When ordered Cd₀.₈Zn₀.₂Se in I4̄ is calculated with PBEsol, the volume is 26.9 Å³ per atom.
When Co₄FeZr in F4̄3m (-2.4% biaxial strain parallel to (001)) is calculated with r²SCAN, the density of states within about 0.2 eV of the Fermi level is 0.755 states/eV per atom, the spin polarisation near the Fermi level is -46.09 %, the largest spin moment on one atom is 3.095 μB, the orbital moment of the most magnetic element is 0.070 μB, the energy relative to the unstrained cell is 9.000 meV/atom and the mean in-plane stress, positive in tension is -4.904 GPa.
We ran HSEsol on AgAl₅Cu₄ in P4/mmm (uniaxially strained by +1.2% along [110]) and found that its density of states within about 0.2 eV of the Fermi level is 0.252 states/eV per atom, its energy relative to the unstrained cell is 1.029 meV/atom and its uniaxial stress, positive in tension is 1.974 GPa.
When BiLa₃Se₂ in P3̄m1 (pressure: 1.5 GPa) is calculated with LAK, the density of states within about 0.2 eV of the Fermi level is 0.455 states/eV per atom.
When In₆S₇ in P2₁/m (-2.25% biaxial strain parallel to (010)) is calculated with PET-OMat-S (machine-learned potential), the volume is 23.4 Å³ per atom. In the lab, unstrained In6S7 (P21/m) shows a volume of 22.86 Å³/atom (diffraction).
We ran MS2 on P₂Zn in R3m and found that its density of states within about 0.2 eV of the Fermi level is 0.307 states/eV per atom and its mean Fermi velocity is 9.715 10⁵ m/s.
We ran HSE12 on Al₂CoNi in P4/mmm and found that its theoretical band gap is 0.00 eV.
We ran r²SCAN on Ta4Mo3Ir in Pmmm and found that its lattice constant a is 3.226 Å, its lattice constant b is 4.527 Å, its lattice constant c is 9.029 Å, its density is 15.16 g/cm³, its mean distance to the nearest neighbour is 2.757 Å and its shortest distance from Ta to its first shell of neighbours is 2.734 Å.